DFT results

BLYP gives neutral antisite Mg on the Sn sublattice in tetragonal Mg3Zn2Sn (P4/mmm) (periodic cell with 54 atoms) an average DOS within approximately ±0.4 eV of the Fermi level of 0.363 states/eV per atom.
PBEsol gives Ti3Ag4 (I4/mmm) a lattice parameter a of 3.303 Å, a c of 21.08 Å, a crystallographic density Dx of 8.305 g/cm³, a ⟨dNN⟩ of 2.765 Å and a mean bond length at the Ag site for 10-fold coordination of 2.821 Å.
r2SCAN gives Tl replacing Al in tetragonal Au5Ag4Al (P4/mmm) (1 in every 4 substituted) an energy of substitution of 2.27 eV.
rVV10 gives Ti replacing Ge in hexagonal Bi2Ge3O9 (P63/m) (1 in every 6 substituted) a theoretical maximum bandgap in the neighbourhood of the Fermi energy of 2.772 eV and a theoretical ε(lowest unoccupied) − ε(highest occupied) of 2.772 eV.
r2SCAN predicts that Mo replacing In in φ-AgIn2 (1 in every 16 substituted) has a spin polarization around the Fermi energy of -3.57 %.
HSE06 gives the (100) surface of Nb2WMo4 (Fmm2) (4.7 Å film) a theoretical energy band gap of 0.00 eV.
PBEsol gives hexagonal Ti4ZnN3 (P63/mmc) a formation enthalpy of -1.55 eV per atom.
MS0 predicts that a neutral vacant Zr site (next to 3 Hf, 12 Zn and 1 Zr) in trigonal ordered Hf0.25Zr0.75Zn2 (P3m1) (periodic cell with 36 atoms) has an average DOS within approximately ±0.4 eV of the Fermi level of 0.836 states/eV per atom.
LDA predicts that tetragonal ZrCuSi2 (100) (P4/nmm) (t_film = 7.4 Å) has an electron work function of 4.56 eV.
r2SCAN+rVV10 predicts that monoclinic Cr4AgZnTe5Se3 (Cm) has a total magnetic moment per atom of 0.83 μB per atom.
HSE06 predicts that Zn replacing Ga in trigonal Ni3Ga2Al (P-3m1) (1 in every 12 substituted) has an energy of substitution of 0.33 eV.
HSEsol+SOC gives a (100) film of Sr4Sb2N (thickness t ≈ 10 Å (ordered-cell indices), P substitution at the outermost Sb sites) an electron work function of 3.34 eV.
r2SCAN gives a neutral vacant Ir site (site 1 of 3) in orthorhombic Ti6Ir5 (Cmmm) (periodic cell with 33 atoms) an average DOS within approximately ±0.4 eV of the Fermi level of 0.774 states/eV per atom.
PBEsol+DMFT gives Ti replacing W in rhombohedral WB2 (R-3m) (25% Ti-doped) a maximum long-time d-shell magnetic moment in the paramagnetic phase of 0.057 μB and an instantaneous d-shell moment (maximum over sites) of 1.559 μB.
rVV10 gives a neutral B interstitial in monoclinic PdZrMoSe6 (Cm) (supercell size: 27 atoms, reference: pure elements) a formation energy E_f of 1.37 eV.
PBEsol gives tetragonal Ta2Nb (100) (I4/mmm) (t_film = 9.8 Å) a surface energy σ of 2.69 J m-2.
TPSS predicts that Ga replacing Ge (next to 3 Ir and 6 Mg) in hexagonal MgIrGe (P-62m) (1 in every 9 substituted) (remark: doubtful: it includes the strain energy of another functional's geometry) has an energy of substitution of 0.13 eV.
HSE06 gives tetragonal ordered In0.8Al0.2P (100) (I-4m2) (t_film = 6.1 Å) a surface energy σ of 0.78 J m-2.
HSE06 gives the (001) surface of GeSi2 (Pmna) (8.3 Å film, hydrogen-capped) a theoretical energy band gap of 1.96 eV.
HSE12s+SOC predicts that trigonal GaBNP (11-20) (P3m1) (t_film = 7.9 Å) has a theoretical energy band gap of 2.20 eV.
HSE06 gives Cu4Al7NiO16 (C2221) (middle pair) (remark: doubtful) a total magnetic moment per cell of 6 μB and a largest on-site spin moment of 0.884 μB.
HSE12 predicts that antifluorite K2Po (111) (t_film = 14.3 Å) has a theoretical energy band gap of 2.51 eV.
r2SCAN predicts that a neutral vacant Al site in cubic Sc2IrAl (Fm-3m) (supercell size: 32 atoms, reference: pure elements) has a formation energy E_f of 0.56 eV.
In experiments on CaAs (P-62m), the volume is 26.39 Å³/atom (diffraction). r2SCAN predicts that hexagonal CaAs (P-62m) has a volume of 26.5 A^3/atom.